Simulation summary

r2SCAN meta-GGA gives NbVAg8 (space group Cmmm) (remark: without LO-TO splitting) a highest-frequency Γ mode without LO–TO splitting of 196 1/cm. GGA-PBEsol predicts that Hf2VTiN4 (space group Pmm2) has a longitudinal sound velocity vl (polycrystalline) of 6.777 km s⁻¹, a vt (polycrystal) of 3.857 km s⁻¹ and a ΘD (elastic) of 587.4 K. mBEEF gives Mn2FeC6As6 (space group P-31m) a net magnetization of 0.67 Bohr magnetons per atom. r2SCAN meta-GGA gives CdRhPdZn (space group F-43m) a cell length a of 6.229 Å, a density of 10.64 g/cm³ and a mean nearest-neighbour distance of 2.697 Å. HSE06 hybrid DFT predicts that ZnPbAsSb (space group Cc) has a mean atomic volume of 29.8 Å³ per atom. r2SCAN+D3(BJ) gives Sr3NF3 (space group Pm-3m) a hole effective mass mh* harmonically averaged over directions of 0.568 m_0. PBEsol on HSE06 bands+SOC predicts that hexagonal zinc telluride (space group P63mc) has a directionally averaged electron mobility at 300 K of 1184 cm² V⁻¹ s⁻¹, a μn (⊥ c, T = 300 K) of 1108 cm² V⁻¹ s⁻¹, a μe,∥c (300 K) of 1337 cm² V⁻¹ s⁻¹, a Tr(μh)/3 at T = 300 K of 150.8 cm² V⁻¹ s⁻¹, an in-plane (ab) hole mobility at 300 K of 180.4 cm² V⁻¹ s⁻¹ and a hole mobility μh along [001] at 300 K of 91.55 cm² V⁻¹ s⁻¹. In experiments on ZnTe (F-43m), the electron mobility is 340 cm²/(V s) (298 K), the hole mobility is 100 cm²/(V s) (298 K) and the hole mobility is 0.01 m²/(V s), or 100 cm²/(V s) (300 K, p-type). In experiments on ZnTe (phase not stated), the electron mobility is 340 cm²/(V s) (298 K, measured on illuminated samples). optPBE-vdW gives Nb2AuC (space group R3m) a mean atomic volume of 15.2 Å³ per atom. r2SCAN meta-GGA gives Al4ZrTiO10 (space group Amm2) (remark: without LO-TO splitting) a highest-frequency Γ mode without LO–TO splitting of 876 1/cm. DFT-LDA gives VWSe3Te (space group P3m1) a net magnetization of 0.12 Bohr magnetons per atom. HSE06 hybrid DFT predicts that ScGa2Al2N5 (space group R3m) (under biaxial strain of -1% in the (0001) plane) has an out-of-plane strain ε⊥ for the (0001) orientation of 0.453 %. DFT-LDA gives BaCu2Te2 (space group I4/mmm) a mean atomic volume of 23.9 Å³ per atom. r2SCAN meta-GGA gives GaAl3P3Sb (space group Pmm2) a ΔHf of -0.52 eV per atom. r2SCAN meta-GGA predicts that CsCl-type RuGa has a density of electronic states g(E) within roughly 0.4 eV on either side of the Fermi level of 0.802 states/eV per atom, a shear modulus (VRH average) of 104.5 GPa, a VRH-averaged elastic modulus E of 272.0 GPa, an elastic tensor component C11 of 334.1 GPa, an elastic tensor component C12 of 174.7 GPa and an elastic tensor component C44 of 125.4 GPa. PBEsol+DMFT gives MgTiTeO6 (space group P312) a calculated band-gap energy of 4.02 eV. MACE-MPA-0 (machine-learned potential) gives Rh3Pd3Zn3InGa2 (space group Cmm2) (at 4 GPa) (remark: without LO-TO splitting) a highest-frequency Γ mode without LO–TO splitting of 228 1/cm. HSE06 hybrid DFT gives In2Si2S3O3 (space group P1) (-1% uniaxial strain along [001]) a cell length a of 5.544 Å, a cell parameter along the b axis of 5.735 Å, a lattice parameter c of 6.091 Å, a density of 4.163 g/cm³, a mean nearest-neighbour distance of 1.909 Å and a shortest Si–neighbor distance in the first coordination shell of 1.627 Å. N12 predicts that Ti3NbC2 (space group R-3m) has a ΔHf of -0.64 eV per atom. r2SCAN meta-GGA gives Ti2ZrMo2 (space group R-3m) a ρλ along the c-axis of 7.958 10⁻¹⁶ Ω m². SCAN+rVV10 gives TiAs2O6H2 (space group P-3) a CBM effective mass of 1.51 m_0. GGA-PBEsol predicts that LaBiO4 (space group C2/c) (remark: without LO-TO splitting) has a highest-frequency Γ mode without LO–TO splitting of 605 1/cm. GGA-PBEsol gives PdNiAuIn (space group Pmmm) (under biaxial strain of -3% in the (001) plane) (remark: doubtful) a Fermi velocity averaged over the Fermi surface of 4.364 10⁵ m/s. HSE06 hybrid DFT predicts that D022 TaPd3 (space group I4/mmm) (+1.2% uniaxial strain along [100]) has a mean atomic volume of 15.1 Å³ per atom. In experiments on unstrained TaPd3 (I4/mmm), the volume is 15.01 Å³/atom (diffraction). PET-MAD-S 1.6+D3(BJ) (machine-learned potential) gives Na2LiAs (space group P63/mmc) an incompressibility of 28 GPa.